Calculated properties

PBEsol run on MnFe (Cmmm) (remark: doubtful) finished: lattice constant a = 3.469 Å, lattice constant b = 10.38 Å, lattice constant c = 3.475 Å, density = 8.826 g/cm³, mean distance to the nearest neighbour = 2.435 Å
r2SCAN run on Re5Ga (Cmmm), biaxially strained by -1.5% in the (100) plane finished: lattice constant a = 4.049 Å, lattice constant b = 10.87 Å, lattice constant c = 3.946 Å, density = 19.14 g/cm³, mean distance to the nearest neighbour = 2.659 Å, shortest distance from Re to its first shell of neighbours = 2.641 Å
HSE06 run on AuCrS2 (R-3m) finished: lattice constant a = 3.558 Å, lattice constant c = 21.28 Å, density = 6.687 g/cm³, mean distance to the nearest neighbour = 2.326 Å, shortest distance from Cr to its first shell of neighbours = 2.402 Å, longest distance from Cr to its first shell of neighbours = 2.402 Å [experiment: a = 3.502, c = 21.531 Å (powder X-ray diffraction)]
r2SCAN+rVV10 run on alpha-PbO (P4/nmm) finished: lattice constant a = 3.978 Å, lattice constant c = 5.012 Å, density = 9.345 g/cm³, mean distance to the nearest neighbour = 2.315 Å, shortest distance from O to its first shell of neighbours = 2.315 Å, longest distance from O to its first shell of neighbours = 2.315 Å [experiment: a = 3.964 Å (litharge (red, α, B10 type)), density 9.14 g/cm³ (litharge)]